{"compound": "In", "space_group": "I4/mmm", "method": "PBEsol", "resistivity at 300 K [μΩ cm]": 7.6, "observed": "resistivity = 8.37 μΩ cm (body-centred tetragonal, 293 K)"}
{"compound": "AlCu", "space_group": "P63/mmc", "method": "PBEsol", "resistivity at 300 K [μΩ cm]": 9.0, "observed": "AlCu (body-centered orthorhombic): resistivity = 11.4 μΩ cm"}
{"compound": "W2NbC3", "space_group": "P-6m2", "method": "PBEsol", "resistivity at 300 K [μΩ cm]": 22.9}
{"compound": "MoWTaP3", "space_group": "P3m1", "method": "PBEsol", "resistivity at 300 K [μΩ cm]": 17.7}
{"compound": "Ta2ZrC3", "space_group": "P-3m1", "method": "PBEsol", "resistivity at 300 K [μΩ cm]": 17.1}
{"compound": "CaCu5-type Cu5La", "space_group": "P6/mmm", "method": "r²SCAN", "resistivity at 300 K [μΩ cm]": 23.9}
{"compound": "hcp Sr", "space_group": "P63/mmc", "method": "PBEsol", "remark": "doubtful", "resistivity at 300 K [μΩ cm]": 27.6, "observed": "Sr (Fm-3m): resistivity = 13.4 μΩ cm (298 K)"}
{"compound": "NbVN2", "space_group": "P-6m2", "system": "with the lattice vectors of HfNbN2", "method": "PBEsol", "resistivity at 300 K [μΩ cm]": 41.1}
{"compound": "Ta2Si", "space_group": "P-3m1", "method": "PBEsol", "resistivity at 300 K [μΩ cm]": 27.0, "observed": "Ta2Si (C16, I4/mcm): resistivity = 124 μΩ cm"}
{"compound": "C15 Ir2La", "method": "PBEsol", "resistivity at 300 K [μΩ cm]": 53.4}
{"compound": "anti-NiAs-type NbN", "system": "ε_biax = -1.2% in the (0001) plane", "method": "PBEsol", "resistivity at 300 K [μΩ cm]": 14.7, "observed": "unstrained NbN (phase not stated): resistivity = 58 μΩ cm"}
{"compound": "rock-salt ZrN", "system": "+1.5% shear, axes [110] and [001]", "method": "PBEsol", "resistivity at 300 K [μΩ cm]": 11.4, "observed": "unstrained ZrN (Fm-3m): resistivity = 20 μΩ cm (ceramic)"}
{"compound": "RuZr2B", "space_group": "P63/mmc", "method": "PBEsol", "resistivity at 300 K [μΩ cm]": 62.5}
{"compound": "L12 Pt3Sc", "system": "under uniaxial strain of +3% in the [001] direction", "method": "PBEsol", "resistivity at 300 K [μΩ cm]": 16.3}
{"compound": "fluorite-type Sn2Pt", "system": "under uniaxial strain of +1.5% in the [111] direction", "method": "PBEsol", "resistivity at 300 K [μΩ cm]": 11.9}
{"compound": "Rb", "space_group": "Im-3m", "system": "+0.8% biaxial strain in the (111) plane", "method": "PBEsol", "resistivity at 300 K [μΩ cm]": 14.7, "observed": "unstrained Rb (Im-3m): resistivity = 12 μΩ cm (291 K)"}
{"compound": "4H-Au", "space_group": "P63/mmc", "method": "r²SCAN", "resistivity at 300 K [μΩ cm]": 3.2, "observed": "Au (fcc, Fm-3m): resistivity = 2.2 μΩ cm (293 K)"}
{"compound": "In3La", "space_group": "Pm-3m", "method": "PBEsol", "resistivity at 300 K [μΩ cm]": 15.8, "observed": "resistivity = 15.7 μΩ cm (AuCu3 type, single crystal, 300 K, four-probe dc)"}
{"compound": "rock-salt ScAs", "space_group": "Fm-3m", "system": "+1.2% biaxial strain in the (001) plane", "method": "PBEsol", "resistivity at 300 K [μΩ cm]": 15.4, "observed": "unstrained ScAs (Fm-3m): resistivity = 219 μΩ cm (powder, 300 K, four-lead)"}
{"compound": "InNa", "space_group": "Fd-3m", "method": "PBEsol", "remark": "doubtful", "resistivity at 300 K [μΩ cm]": 25.6}
{"compound": "rock-salt TaC", "method": "r²SCAN", "resistivity at 300 K [μΩ cm]": 19.8, "observed": "resistivity = 30 μΩ cm (fcc, 293 K)"}
{"compound": "fluorite-type Ga2Au", "system": "under uniaxial strain of -1.2% in the [001] direction", "method": "PBEsol", "resistivity at 300 K [μΩ cm]": 9.5, "observed": "unstrained Ga2Au (Fm-3m): resistivity = 12.9 μΩ cm (293 K, quoted from Jan and Pearson)"}
{"compound": "NaCl-type LaSb", "method": "PBEsol", "remark": "doubtful", "resistivity at 300 K [μΩ cm]": 37.5}
{"compound": "Pt", "system": "+3.6% shear, axes [110] and [001]", "method": "PBEsol", "resistivity at 300 K [μΩ cm]": 8.0, "observed": "unstrained Pt (fcc, Fm-3m): resistivity = 9.83 μΩ cm (293 K)"}